{"compound": "rutile germanium dioxide", "space_group": "#136", "lab value": "formation enthalpy = -580 kJ/mol, or -2 eV/atom (tetragonal, 298 K)", "method": "rSCAN", "remark": "doubtful: it includes the strain energy of another functional's geometry", "heat of formation [eV atom⁻¹]": -1.89}
{"compound": "HfVAu4 intermetallic", "space_group": "#123", "method": "PET-OMat-S (machine-learned potential)", "heat of formation [eV atom⁻¹]": -0.31}
{"compound": "MgZn3Ge2Si2O12", "space_group": "#1", "method": "DFT (PBEsol)", "heat of formation [eV atom⁻¹]": -2.12}
{"compound": "V6Mo2Mn intermetallic", "space_group": "#12", "method": "HSE06 hybrid DFT", "remark": "doubtful: it includes the strain energy of another functional's geometry", "heat of formation [eV atom⁻¹]": 0.08}
{"compound": "HfScNi2Al10", "space_group": "I4/mmm", "method": "MS-PBEl", "remark": "doubtful: it includes the strain energy of another functional's geometry", "heat of formation [eV atom⁻¹]": -0.44}
{"compound": "TiNi2Al5 intermetallic", "space_group": "#139", "method": "HSE06 hybrid DFT", "remark": "doubtful: it includes the strain energy of another functional's geometry", "heat of formation [eV atom⁻¹]": -0.61}
{"compound": "manganese boride (MnB3)", "space_group": "#12", "method": "DFT (PBEsol)", "heat of formation [eV atom⁻¹]": -0.27}
{"compound": "Cs3Ag2Cl3Br2", "space_group": "#139", "method": "DFT-LDA", "remark": "doubtful: it includes the strain energy of another functional's geometry", "heat of formation [eV atom⁻¹]": -1.54}
{"compound": "MgLi2SiSe3S", "space_group": "#8", "method": "HSE06 hybrid DFT", "heat of formation [eV atom⁻¹]": -1.14}
{"compound": "Sr2Pd", "space_group": "I4/mcm", "method": "PET-OMAD-S (machine-learned potential)", "heat of formation [eV atom⁻¹]": -0.38}
{"compound": "C14 Laves phase UNi2", "lab value": "formation enthalpy = -113.7 kJ/mol (295 K, solution calorimetry in liquid aluminium)", "method": "r2SCAN meta-GGA", "remark": "doubtful: it includes the strain energy of another functional's geometry", "heat of formation [eV atom⁻¹]": -0.23}
{"compound": "Al5As3PSb", "space_group": "Cm", "method": "DFT (PBEsol)", "heat of formation [eV atom⁻¹]": -0.38}
{"compound": "lanthanum lead iodide (La2PbI2)", "space_group": "#164", "method": "r2SCAN+rVV10", "heat of formation [eV atom⁻¹]": -1.54}
{"compound": "Mg2Pd3Zn4 intermetallic", "space_group": "#12", "method": "MS-PBEl", "remark": "doubtful: it includes the strain energy of another functional's geometry", "heat of formation [eV atom⁻¹]": -0.48}
{"compound": "NaLiCaMgBr6", "space_group": "#146", "method": "r2SCAN meta-GGA", "heat of formation [eV atom⁻¹]": -2.00}
{"compound": "LaGaSe2", "space_group": "Pm", "method": "AM05", "heat of formation [eV atom⁻¹]": -1.40}